First-principles data

| formula | space group | system | theory | remark | result | experimental value |
|---|---|---|---|---|---|---|
| Pd<sub>2</sub>InAl<sub>3</sub> | Fmm2, No. 42 | - | PBEsol | - | electronic DOS in a window of about ±0.2 eV centered on the Fermi energy 0.406 states/eV per atom | - |
| vanadium nitride | P6<sub>3</sub>/mmc, No. 194 | - | r2SCAN | - | cell volume per atom 9 Å³ per atom | VN (Fm-3m): volume 8.79 Å³/atom (diffraction) |
| Nb2CO2 | - | sheet | PBE | - | electronic DOS in a window of about ±0.2 eV centered on the Fermi energy 0.205 states/eV per atom | - |
| KCaWNbO6 | F-43m | at 10 GPa | PBE | - | cell volume per atom 12 Å³ per atom | - |
| KY<sub>2</sub>CuS<sub>4</sub> | Cmcm, No. 63 | - | HSE06 | - | calculated bandgap energy 1.9 eV | - |
| ruthenium tetroxide | C2/c, No. 15 | +1.5% biaxial strain in the (100) plane | rev-vdW-DF2 | - | cell volume per atom 16 Å³ per atom | - |
| GaAlO<sub>3</sub> | Cm, No. 8 | +1.6% biaxial strain in the (001) plane | HSE06@PBE | - | calculated bandgap energy 4.6 eV | GaAlO3 (alloy, R-3c): band gap 6.45 eV (film, XPS energy-loss onset) |
| CoNi<sub>2</sub>WO<sub>6</sub> | R3, No. 146 | - | SevenNet-l3i5 (machine-learned potential) | - | cell volume per atom 11 Å³ per atom | - |
| BiSbI<sub>6</sub> | - | two-dimensional (2D) nanosheet, +1.6% biaxial strain in its plane | SevenNet-l3i5+D3(BJ) (machine-learned potential) | - | softest optical mode frequency at q = 0 (negative if unstable) 28.77 cm^-1 | - |
| TiTaSiGe | Pmmm | +2.25% biaxial strain in the (001) plane, other dimensions held | PBEsol | - | mean nearest-neighbour distance 2.607 Å; minimum first-shell coordination distance d<sub>min</sub> of Ta 2.647 Å; longest Ta bond length in the first coordination shell 2.984 Å | - |
| Sr<sub>2</sub>HfSnO<sub>6</sub> | P4/m, No. 83 | - | PBE | doubtful | m<sub>e</sub>* 0.47 m₀ | - |
| NaLiFe<sub>2</sub>F<sub>6</sub> | Amm2, No. 38 | +2% uniaxial strain along [001] | PET-OMat-S (machine-learned potential) | doubtful: it relaxed to a cell whose proportions differ from the given one's by over 8% | strain energy E<sub>s</sub> 0.983 meV atom⁻¹; uniaxial stress (+ tensile, − compressive) 1.349 GPa | - |
| VMoN<sub>2</sub> | P-6m2, No. 187 | - | MACE-MPA-0 (machine-learned potential) | - | cell volume per atom 10 Å³ per atom | - |
| In<sub>2</sub>GaAl<sub>2</sub>Sb<sub>5</sub> | Cm, No. 8 | -4.5% biaxial strain in the (001) plane, other dimensions held | optB88-vdW | - | calculated bandgap energy 0.5 eV | - |
| Fe2IrNi2 | R-3m | - | MACE-MPA-0 (machine-learned potential) | not the ground state | elastic stiffness constant C<sub>44</sub> 64.07 GPa | - |
| cubic potassium cadmium fluoride | Pm-3m, No. 221 | - | PBE | - | softest optical mode frequency at q = 0 (negative if unstable) -34.05 cm^-1; direction-averaged optical dielectric constant 2.288 | - |
| gray As | R-3m | +2.4% uniaxial strain along [1-100], other dimensions held | PBE+D3(BJ) | - | softest optical mode frequency at q = 0 (negative if unstable) 150.0 cm^-1 | - |
| FeB-type TiSi | Pnma | -1.5% uniaxial strain along [100] | LDA | - | electronic DOS in a window of about ±0.2 eV centered on the Fermi energy 0.295 states/eV per atom | - |
| Sc<sub>3</sub>GaO<sub>6</sub> | R3, No. 146 | - | MACE-MPA-0 (machine-learned potential) | - | cell volume per atom 11 Å³ per atom | - |
| GaAlSb<sub>2</sub> | R3m, No. 160 | - | PBEsol | - | calculated lowest direct band-gap energy E<sub>dir</sub> 0.341 eV | - |
| Ti2Zn3Sb4 | P-43m | at 1 GPa | PBEsol | - | cell length a 6.111 Å; mass per unit volume 5.668 g/cm3; mean nearest-neighbour distance 2.641 Å; mean distance d<sub>avg</sub> of the 4 nearest atoms from the Ti site 2.646 Å | - |
| AgCrTe<sub>2</sub> | R3m, No. 160 | - | r2SCAN | - | max. atomic spin moment m<sub>s</sub> 3.288 μ_B | - |
| AlBNSb | P-6m2, No. 187 | - | PBE+D3(BJ) | - | cell volume per atom 18 Å³ per atom | - |
| Sc2Ge2S5 | P-3m1 | - | rev-vdW-DF2 | - | E<sub>f</sub> -1.3 eV atom⁻¹ | - |